Pb3Mg3SSe5 (P3m1) by DFT-PBEsol → electron band mass 0.31 m_0
PoSe$_{2}$ (R$\bar{3}$m) by rev-vdW-DF2 → ΔE$_{f}$ -0.1 eV/atom
Pd$_{3}$Sn$_{7}$ (Im$\bar{3}$m) by PET-OMat-S (machine-learned potential) → Voigt–Reuss–Hill shear modulus 8.85 GPa, aggregate Young's modulus Y (VRH) 25.51 GPa, elastic stiffness constant C$_{11}$ 85.63 GPa, elastic stiffness constant C$_{12}$ 64.36 GPa, elastic stiffness constant C$_{44}$ 7.83 GPa, Poisson's ratio ν$_{H}$ in the Hill approximation 0.441
BeSe$_{2}$ (Pa$\bar{3}$), pressure: 2 GPa by DFT-r2SCAN → volume per atom 17 Å³/atom
ordered PbSe$_{0.5}$S$_{0.5}$ (P$\bar{4}$m2) by DFT-PBEsol → ΔE$_{f}$ -0.3 eV/atom
TeAs$_{2}$ (P$\bar{3}$m1) by r2SCAN+D3(BJ) → unit-cell parameter a 3.917 Å, cell length c 16.72 Å, D$_{calc}$ 6.220 g/cc, mean nearest-neighbor separation 2.712 Å, minimum distance from As to its nearest neighbors 2.575 Å, longest As–neighbour distance in the first coordination sphere 2.953 Å
Ni5Ag2Sn (I4/mmm) by DFT-PBEsol → elastic stiffness constant C$_{33}$ 202.7 GPa, elastic stiffness constant C$_{44}$ 101.4 GPa, Poisson's ratio ν$_{H}$ in the Hill approximation 0.344, isotropic aggregate V$_{P}$ 5.040 km/s, v$_{t}$ (polycrystal) 2.460 km/s, elastic Debye temperature θ$_{D}$ 350.4 K
Al$_{5}$Sb$_{3}$Se$_{3}$ (Pmm2) by HLE17 → computed energy gap 1.5 eV
Fe$_{4}$Co$_{3}$NiB$_{4}$ (Amm2) by DFT-PBEsol → computed energy gap 0.0 eV
MgSiO3 post-perovskite (Cmcm), +2.4% uniaxial strain along [100] by DFT-HSE06 → computed direct band gap 6.733 eV, elastic strain energy 8.285 meV/atom, applied uniaxial stress (σ > 0 for tension) 13.73 GPa [expt.: unstrained MgSiO3 (enstatite, Pbca): band gap 8.8 eV (300 K, normal-incidence specular reflectance)]
CrMn$_{2}$Ni (Fm$\bar{3}$m) by PET-OMat-S (machine-learned potential) → ΔE$_{f}$ 0.0 eV/atom
Ga$_{4}$NP$_{3}$ (P3m1) by LAK → reflectivity R(λ = 589 nm) 25.23 %, refractive index n (λ = 589 nm) 3.011, extinction coefficient at 589 nm 0.141, refractive index n (λ = 193 nm) 2.146, extinction coefficient at 193 nm 2.765
Nb$_{6}$Sn$_{2}$As (P$\bar{6}$2m) by HSEsol → volume per atom 18 Å³/atom
TiMnO$_{3}$-II, under biaxial strain of -2.4% in the (0001) plane by PBE0 → computed direct band gap 3.702 eV, maximum local spin moment 4.077 μB [expt.: unstrained TiMnO3 (R3c): ordered moment 3.9 μB (for Mn, at 2 K, by neutron diffraction)]
ordered Mg$_{0.25}$Cd$_{0.75}$O (P$\bar{4}$m2) by HSE12 → computed direct band gap 1.987 eV
SrPbCr$_{2}$O$_{8}$ (I$\bar{4}$m2), lattice parameters set to SrCaCr$_{2}$O$_{8}$ values by DFT-r2SCAN → elastic stiffness constant C$_{11}$ 162.9 GPa, elastic stiffness constant C$_{12}$ 35.47 GPa, elastic stiffness constant C$_{13}$ 59.45 GPa, elastic stiffness constant C$_{33}$ 231.4 GPa, elastic stiffness constant C$_{44}$ 20.24 GPa